DFT results

beryllium telluride (BeTe) [F-43m, no. 216], under biaxial strain of -0.8% in the (111) plane by DFT-r2SCAN -> atomic volume 22.3 Å3/atom
CuLi2IrH6 [P-3m1, no. 164] by SG4 -> frequency of the lowest Γ-point optical mode (negative values denote imaginary frequencies) -122.2 cm-1, mean electronic dielectric constant ε∞ 4.654, isotropically averaged refractive index n(λ → ∞) 2.157
ZrAuIn [F-43m, no. 216] by DFT-r2SCAN -> atomic volume 22.6 Å3/atom
bismuth iridate (Bi2Ir2O7) [Fd-3m, no. 227], under biaxial strain of +1.5% in the (111) plane by DFT-r2SCAN -> unit cell dimension a 10.42 Å, density 10.74 g/cm³, nearest-neighbor distance averaged over all atoms 2.084 Å, d_min(Ir–first shell) 2.007 Å, distance from Ir to its farthest first-shell neighbor 2.038 Å, strain along the (111) plane normal -1.293 %; vs lab value: unstrained Bi2Ir2O7 (cubic pyrochlore, Fd-3m): a = 10.311 Å (single crystal, 90 K, single-crystal X-ray diffraction)
ScIrCoGe [F-43m, no. 216] by DFT-HSE06 -> magnetic moment 0.27 Bohr magnetons per atom
Sc2S2Te [Immm, no. 71] by DFT-HSE06 -> atomic volume 25.1 Å3/atom
Ir2Al3 [P63/mmc], at 6 GPa by DFT-PBEsol -> atomic volume 15.8 Å3/atom
Gd2Cu2S5 [P42/m, no. 84] by DFT-r2SCAN -> electronic density of states near the Fermi level (within about 0.4 eV) 0.304 states/eV per atom, spin polarisation near the Fermi level -0.71 %, G_Hill 11.72 GPa, VRH Young's modulus 33.48 GPa, elastic tensor component C11 109.1 GPa, elastic tensor component C12 63.11 GPa
HfWTi2Si4 [Pmm2, no. 25] by HISS -> electronic density of states near the Fermi level (within about 0.2 eV) 0.319 states/eV per atom, G_Hill 83.15 GPa, VRH Young's modulus 214.8 GPa, polycrystalline Poisson's ratio ν (Hill average) 0.292, polycrystalline P-wave velocity 6.027 km/s, transverse elastic wave velocity in the polycrystal 3.267 km/s
Ge7SiC4 [P3m1, no. 156] by PET-MAD-S 1.6 (machine-learned potential) -> elastic tensor component C44 55.13 GPa, polycrystalline Poisson's ratio ν (Hill average) 0.245, estimated Vickers hardness (empirical correlation) 10.06 GPa, polycrystalline P-wave velocity 6.062 km/s, transverse elastic wave velocity in the polycrystal 3.521 km/s, Debye temperature (elastic) 471.1 K
CrRh6Ru [P4/mmm] by DFT-PBEsol (remark: without LO-TO splitting) -> highest phonon wavenumber at q = 0 (without LO–TO splitting) 247 cm-1
V3Mo2Cr4 [P-3m1, no. 164], at 20 GPa by DFT-r2SCAN -> electronic density of states near the Fermi level (within about 0.2 eV) 0.509 states/eV per atom
In4Al2NAs5 [P3m1, no. 156] by TASK (remark: doubtful: the gap is so narrow that the bands may be crossed or inverted) -> computed smallest valence-to-conduction band gap at the same k-point 0.032 eV
MgSn2O3 [P4mm, no. 99] by HSE06+D3(BJ) -> computed bandgap 1.86 eV
LaFe2Sn [P63/mmc, no. 194] by MACE-MPA-0 (machine-learned potential) -> G_Hill 31.31 GPa, VRH Young's modulus 81.53 GPa, elastic tensor component C11 158.7 GPa, elastic tensor component C12 80.65 GPa, elastic tensor component C13 28.56 GPa, elastic tensor component C33 81.78 GPa
carbon dioxide (CO2) [R-3c, no. 167], at 0.5 GPa by HSE06+D3 -> me* 0.70 m_0